Calculated properties

Q: What does HSE give for cubic Ba2CrSbO6 [Fm-3m, cubic]?
A: The volume is 13.0 A^3/atom.

Q: What does r²SCAN give for orthorhombic MoIr2 [Cmcm, orthorhombic]?
A: The lowest Γ-point phonon frequency excluding acoustic modes (imaginary reported as negative) is 98.91 cm^-1.

Q: What does HSE give for tetragonal ordered AlAs0.8Sb0.2 [I-4m2, tetragonal] (-1% uniaxial deformation along [001])?
A: The theoretical bandgap energy is 1.75 eV.

Task: estimate the PBEsol+DMFT result for ZrCoNiZn [F-43m].
Answer: maximum dynamically screened moment of a d shell in the paramagnetic state 0.411 μ_B, max. instantaneous d moment 1.447 μ_B and quasiparticle mass renormalization 1.491

Task: estimate the HSE result for hexagonal TaIrAl [P-62m, hexagonal].
Answer: mean density of states in a window of roughly ±0.2 eV centred on E_F 0.288 states/eV per atom

Q: What does HISS give for tetragonal niobium monoarsenide [I41md, tetragonal] (biaxially strained by +2% in the (110) plane)?
A: The volume is 17.6 A^3/atom.
As measured, unstrained NbAs (I41md) has a volume of 17.39 Å³/atom (diffraction).

Task: estimate the HSE result for Sr2SnO4 [P21/m].
Answer: theoretical bandgap energy 4.16 eV
In experiments on Sr2SnO4 (Cmce), the optical gap is 4.6 eV (roughly, at an unstated temperature, by optical absorption).

Task: estimate the r²SCAN result for trigonal Pb7Ge9 [P3m1, trigonal] (remark: without LO-TO splitting).
Answer: highest optical phonon frequency at Γ 242 cm^-1